Simulation summary

Ba2LaRuO6 [P-1], at 16 GPa; PBEsol (remark: not the ground state); average volume per atom 13.9 A^3/atom; vs measured: Ba2LaRuO6 (P-1) at ambient pressure: volume 15.59 Å³/atom (diffraction)
Y2SnC [R-3m]; PBEsol; lowest zone-center optical phonon frequency (negative if imaginary) 78.16 cm-1
MgRuSn [Pmmm], on the lattice of MgRuGa; SCAN; computed band gap 0.00 eV
IrPt<sub>2</sub>Al<sub>2</sub> [P-3m1, no. 164], under an applied pressure of 10 GPa; PBEsol; density of electronic states g(E) within roughly 0.2 eV on either side of the Fermi level 0.226 states/eV per atom
RuNi<sub>2</sub>Ga<sub>3</sub> [P4/mmm, no. 123]; HISS; density of electronic states g(E) within roughly 0.2 eV on either side of the Fermi level 0.232 states/eV per atom
CsCdInBr<sub>2</sub>Cl<sub>4</sub> [C2, no. 5]; PBEsol; Debye temperature from elastic wave velocities 124.5 K
Mn3Pb [P4mm]; r2SCAN; second-order elastic constant C<sub>33</sub> 74.25 GPa; second-order elastic constant C<sub>44</sub> 48.57 GPa; ω<sub>max</sub>(Γ) of the simulation cell 194.2 cm-1; largest atomic spin magnetic moment 4.089 μ_B; Poisson's ratio (Voigt–Reuss–Hill average) 0.232; longitudinal wave speed c<sub>L</sub> in a polycrystal 3.537 km s⁻¹
MnPtO<sub>4</sub> [I4<sub>1</sub>md, no. 109]; r2SCAN (remark: not the ground state); average volume per atom 10.1 A^3/atom
B<sub>3</sub>N<sub>2</sub>Sb [P3m1, no. 156]; MACE-MPA-0 (machine-learned potential); enthalpy of formation 0.13 eV per atom
ordered Ga<sub>0.5</sub>Al<sub>0.5</sub>As<sub>0.5</sub>Sb<sub>0.5</sub> [Pmm2, no. 25], under biaxial strain of -2.4% in the (001) plane; HSE06; computed band gap 0.79 eV
BaHfSiO5 [C2/c]; LDA; computed E<sub>g</sub> (direct) 4.450 eV
InAlWO6 [P-31c], +3% biaxial strain in the (0001) plane; r2SCAN; lattice strain perpendicular to the (0001) planes -2.808 %
In4P2AsSb [P-4m2]; PET-OMAD-S (machine-learned potential); VRH shear modulus G 23.95 GPa; Young's modulus (Voigt–Reuss–Hill average) 62.59 GPa; second-order elastic constant C<sub>11</sub> 90.62 GPa; second-order elastic constant C<sub>12</sub> 27.04 GPa; second-order elastic constant C<sub>13</sub> 43.76 GPa; second-order elastic constant C<sub>33</sub> 75.39 GPa
Al<sub>2</sub>B<sub>3</sub>N<sub>4</sub>P [Imm2, no. 44]; r2SCAN; v<sub>t</sub> (polycrystal) 7.529 km s⁻¹; Debye temperature from elastic wave velocities 1199 K
Ru<sub>4</sub>NiPdAl<sub>4</sub> [Amm2, no. 38]; r2SCAN; density of electronic states g(E) within roughly 0.4 eV on either side of the Fermi level 0.972 states/eV per atom; ω<sub>max</sub>(Γ) of the simulation cell 368.4 cm-1
ZnAl<sub>2</sub>SnN<sub>4</sub> [I-4, no. 82]; PBEsol; electron band mass 0.20 m₀
BiSbTe<sub>2</sub>S [P2/m, no. 10]; PBE0; computed band gap 1.08 eV
Ca4YScSe6 [C2/m]; WC; density of electronic states g(E) within roughly 0.4 eV on either side of the Fermi level 0.388 states/eV per atom
Heusler Rh<sub>2</sub>CuSn; TM; enthalpy of formation -0.44 eV per atom
GaCl [C2/m]; LDA; lowest zone-center optical phonon frequency (negative if imaginary) 41.86 cm-1
BeHg2Cd2S5 [Imm2]; PBEsol; electron band mass 0.09 m₀
Li<sub>2</sub>CuRh<sub>3</sub>S<sub>6</sub> [R-3, no. 148]; PBEsol (remark: doubtful); average high-frequency dielectric constant 23.20; n<sub>∞</sub> (orientational average) 4.817
LiNa<sub>2</sub>BN<sub>2</sub> [I4/mmm, no. 139]; TASK; electron band mass 0.54 m₀
EuSn<sub>2</sub> [P-3m1, no. 164]; HSE06 (remark: doubtful: it relaxed to a cell whose proportions differ from the given one's by over 8%); net magnetic moment μ 2.34 μB per atom
Cs<sub>3</sub>RbAuI<sub>2</sub>Cl [Pm, no. 6]; PBEsol; average volume per atom 47.4 A^3/atom
monoclinic PtCl3I [C2/m, #12]; r2SCAN+D3(BJ) (remark: doubtful); average high-frequency dielectric constant 7.416; n<sub>∞</sub> (orientational average) 2.723
KMg<sub>4</sub>P<sub>3</sub> [P4/mmm, no. 123]; LDA; average volume per atom 22.2 A^3/atom
CaZnGeSe<sub>4</sub> [I-4, no. 82]; PBEsol; ε(0) 11.3
TmAgSe<sub>2</sub> [P-42<sub>1</sub>m, no. 113]; r2SCAN; computed band gap 0.00 eV
ordered W<sub>0.5</sub>Mo<sub>0.5</sub>S<sub>1.5</sub>Se<sub>0.5</sub> [P3m1, no. 156], under an applied pressure of 4 GPa; GFN1-xTB (tight binding); computed band gap 0.96 eV
BaInO<sub>6</sub>I [P312, no. 149]; HSE06; computed E<sub>g</sub> (direct) 4.267 eV
Pt<sub>4</sub>Pb [I4/m, no. 87]; r2SCAN (remark: without LO-TO splitting); maximum zone-center phonon frequency (no LO-TO splitting) 145 cm-1